Calculated properties

According to PBE, zircon-type TmVO4 (ε_[110] = -2%, uniaxial) has a largest single-site spin moment (m_max) of 1.855 μB, an E_strain of 1.212 meV/atom and a tension-positive uniaxial stress of -1.367 GPa.

According to WC, monoclinic HfTi5C3N3 [Cm, no. 8] has a DOS within ~0.4 eV of EF of 0.310 states/eV per atom.

According to PBEsol, orthorhombic TaPt3 [Pmmn, no. 59] (-2% biaxial strain parallel to (001)) has a DOS within ~0.2 eV of EF of 0.557 states/eV per atom, an E_strain of 20.05 meV/atom and an average in-plane stress (tensile positive) of -10.63 GPa.

At the PBEsol level, trigonal TiPbCSn [P3m1, no. 156] (1 GPa) shows a cell parameter a of 3.389 Å, a c-axis lattice parameter of 16.20 Å, a volumetric mass density of 7.951 g/cc, a mean distance to the closest neighbouring atom of 2.386 Å, a minimum first-shell distance around Sn of 2.113 Å and a longest Sn–neighbour distance in the first coordination sphere of 2.130 Å.

According to revPBE, delafossite AuAlO2 [R-3m, no. 166] has a theoretical VBM–CBM gap of 0.00 eV.

Experiment gives Ni (Fm-3m) a bulk modulus of 180 GPa (fcc, approximate value). According to PBE+rVV10L, cubic Ni [Fm-3m, no. 225] has a K0 of 206 GPa.

At the MACE-MPA-0 (machine-learned potential) level, Ti4PdNi3Si4 [Pm] (remark: without LO-TO splitting) shows a highest-frequency Γ mode without LO–TO splitting of 375 1/cm.

Experiment gives Mg0.5Zn0.5O (alloy, P63mc) a band gap of 4.5 eV (film). At the GW (G0W0@PBEsol) level, trigonal ordered Mg0.5Zn0.5O [P3m1, no. 156] (-2.25% biaxial strain parallel to (0001)) shows a theoretical minimum direct band gap of 3.626 eV.

In experiments on BiTe (Fm-3m), the volume is 33.85 Å³/atom (diffraction). At the PET-OMAD-S (machine-learned potential) level, cubic BiTe [Fm-3m, no. 225] shows an average volume per atom of 32.6 Å3/atom.

According to r²SCAN, trigonal TiMo2 [P-3m1, no. 164] has an average volume per atom of 15.8 Å3/atom.

At the r²SCAN+rVV10 level, monoclinic H4FePtO4 [P2/m, no. 10] shows a total magnetic moment per atom of 0.21 μB/atom.

At the SevenNet-0 (machine-learned potential) level, trigonal ordered Ge0.5SiSn0.5C [P3m1, no. 156] (ε_[11-20] = +0.8%, uniaxial) shows an E_strain of 0.403 meV/atom and a tension-positive uniaxial stress of 1.036 GPa.

According to r²SCAN+rVV10, HfTe2 [P-3m1] has a lowest q = 0 optical phonon frequency ν_opt (minus sign if imaginary) of 94.86 1/cm.

At the SevenNet-l3i5 (machine-learned potential) level, tetragonal ordered HfSn0.5Si0.5O4 [I-4m2, no. 119] (-1% biaxial strain parallel to (100)) shows an E_strain of 3.393 meV/atom and an average in-plane stress (tensile positive) of -4.541 GPa.

At the LDA level, hexagonal Ba3BPO3 [P63/mmc, no. 194] (-1% biaxial strain parallel to (0001)) shows a theoretical minimum direct band gap of 1.621 eV.

According to MACE-MPA-0 (machine-learned potential), monoclinic MnFe2Pd3Ni6 [Pm, no. 6] has a formation energy from the elements of -0.08 eV per atom.